{"formula": "Ca₂LaYGa₄Ge₄", "sg": "C2/m", "xc": "MACE-MPA-0 (machine-learned potential)", "volume [Å³ per atom]": 22.9}
{"formula": "Ba₂CuF₆", "sg": "Cmce", "xc": "DFT (r2SCAN)", "volume [Å³ per atom]": 15.1, "experimental value": "volume = 15.09 Å³/atom (diffraction)"}
{"formula": "LiCdPSe4", "sg": "I-4", "xc": "hybrid DFT (HSE06)", "volume [Å³ per atom]": 27.4}
{"formula": "In₆AlGaSb₈", "sg": "Amm2", "xc": "SevenNet-l3i5+D3(BJ) (machine-learned potential)", "volume [Å³ per atom]": 33.4}
{"formula": "ZrAg2Sn", "sg": "Fm-3m", "xc": "MACE-MPA-0 (machine-learned potential)", "volume [Å³ per atom]": 20.0}
{"formula": "InS (indium monosulfide)", "sg": "I4/mcm", "xc": "DFT (LDA)", "volume [Å³ per atom]": 23.1, "experimental value": "InS (Pnnm): volume = 23.29 Å³/atom (diffraction)"}
{"formula": "ZrGa₂Al₃", "sg": "C2/c", "xc": "PET-MAD-S 1.6 (machine-learned potential)", "volume [Å³ per atom]": 17.0}
{"formula": "GaAlBi2", "sg": "R3m", "xc": "DFT (r2SCAN)", "volume [Å³ per atom]": 32.2}
{"formula": "ordered CdSe₀.₂₅S₀.₇₅", "sg": "Amm2", "xc": "MACE-MPA-0 (machine-learned potential)", "volume [Å³ per atom]": 28.6}
{"formula": "KNa3O2", "sg": "Imma", "xc": "DFT (r2SCAN)", "volume [Å³ per atom]": 18.3}
{"formula": "Ru₄Rh₅", "sg": "I4/mmm", "xc": "PET-OMAD-S (machine-learned potential)", "volume [Å³ per atom]": 13.4}
{"formula": "K₂HgTe₂", "sg": "C2/m", "xc": "DFT-PBEsol", "volume [Å³ per atom]": 42.4}
{"formula": "Mg₂Sc₃Ni₂", "sg": "Cmmm", "xc": "PET-OMat-S (machine-learned potential)", "volume [Å³ per atom]": 19.7}
{"formula": "Ca₃Pd₂Sn₃", "sg": "C2/m", "xc": "DFT (r2SCAN)", "volume [Å³ per atom]": 25.0}
{"formula": "VZn₅Pt₃", "sg": "Imm2", "xc": "HISS", "remark": "doubtful: the cell isn't fully relaxed", "volume [Å³ per atom]": 14.5}
{"formula": "Mg₂Al₃GaTe₈", "sg": "C2", "xc": "DFT (r2SCAN)", "volume [Å³ per atom]": 32.9}